1. Ga3PAsSb (Imm2): revPBE+D3(BJ) calculated band gap 0.45 eV
2. InGa3N4 (P3m1): revPBE calculated band gap 0.78 eV; vs experiment: In0.25Ga0.75N (alloy, wurtzite, P63mc): band gap 2.71 eV (film, spectroscopic ellipsometry)
3. rhombohedral Hf3N4Ta (R-3m, #166), at 1.5 GPa: GGA-PBE calculated band gap 0.00 eV
4. monoclinic MoNb (P2/m, #10): PBE+D2 calculated band gap 0.00 eV
5. monoclinic GeO8Si3 (C2, #5): GLLB-SC calculated band gap 8.30 eV
6. orthorhombic FeMnNi6 (Cmmm, #65), -1.5% biaxial strain in the (001) plane: GGA-PBEsol calculated band gap 0.00 eV
7. PtS4Se4Sn2Zr, 2D form, +0.75% uniaxial strain in its plane, at right angles to a shortest lattice vector: r²SCAN calculated band gap 0.88 eV
8. monoclinic Ir4Si4Ta2TiZr (Pm, #6): LDA calculated band gap 0.00 eV